Pb3HfTi2O9 (space group P-3m1, no. 164) | DFT-PBE | formation energy per atom: -2.37 eV/atom
InBAsSb (space group Pmm2, no. 25) | DFT-r2SCAN | lattice parameter a: 3.492 Å | lattice parameter b: 4.089 Å | lattice constant c: 6.393 Å | crystallographic density D_x: 5.862 g/cc | nearest-neighbor distance averaged over all atoms: 2.301 Å | minimum first-shell distance around In: 2.645 Å
H2SeO4 (space group P2_12_12_1, no. 19) | DFT (LDA) | effective mass of electrons: 0.61 m_0
InGa3Te2Se2 (space group P3m1, no. 156) | r2SCAN+D3(BJ)-ATM | C13: 9.52 GPa | C33: 27.19 GPa | C44: 8.33 GPa | Poisson's ratio (Hill): 0.243
rhombohedral BiFeO3 (space group R3c, no. 161), +3% axial strain along [0001] at fixed cross-section | LDA+U (remark: not the ground state) | magnetic moment: 1.00 μB/atom; vs lab value: BiFeO3 (perovskite): saturation moment per atom = 0.01 μB (in a saturating field, 5 K, weak ferromagnetism of canted antiferromagnet, epitaxial film, SQUID magnetometry)
wurtzite AlN (space group P63mc), +3% biaxial strain in the (0001) plane | r2SCAN+D4 | atomic volume: 10.7 A^3/atom; vs lab value: unstrained AlN (P63mc): volume = 10.43 Å³/atom (diffraction)
PbZnSe2 (space group P-6m2, no. 187) | DFT (LDA) (remark: doubtful: the gap is so narrow that the bands may be inverted) | effective mass of electrons: 0.11 m_0
CoPtNi2Si4 (space group Pm, no. 6) | DFT-PBEsol | atomic volume: 12.5 A^3/atom
TaNbN2 (space group P-6m2) | DFT-PBEsol | atomic volume: 10.4 A^3/atom
SnTeO4 (space group Cmmm, no. 65), under 10 GPa | PBE0@PBE | theoretical direct gap E_g,dir: 3.635 eV
CaF2 (space group Fm-3m), +1% biaxial strain in the (111) plane | AM05 | atomic volume: 13.7 A^3/atom; vs lab value: unstrained CaF2 (Fm-3m): volume = 13.59 Å³/atom (diffraction)
tetragonal perovskite BaTiO3, -0.8% biaxial strain parallel to (110) | DFT-r2SCAN | atomic volume: 12.8 A^3/atom; vs lab value: unstrained BaTiO3 (P4mm): volume = 12.86 Å³/atom (diffraction)
TiCo2PtSi4 (space group Pm, no. 6), -2% [100] uniaxial strain | PET-OMat-S (machine-learned potential) | atomic volume: 13.6 A^3/atom
α-TiO (space group C2/m) | DFT (LDA) | D(E) averaged from about 0.2 eV below to about 0.2 eV above E_F: 0.400 states/eV per atom
Al3Te2S (space group P-3m1, no. 164) | SevenNet-l3i5 (machine-learned potential) | lowest q = 0 optical phonon frequency ν_opt (minus sign if imaginary): 72.25 cm⁻¹
half-Heusler TiRuSb (space group F-43m, no. 216) | AM05 | formation energy per atom: -0.37 eV/atom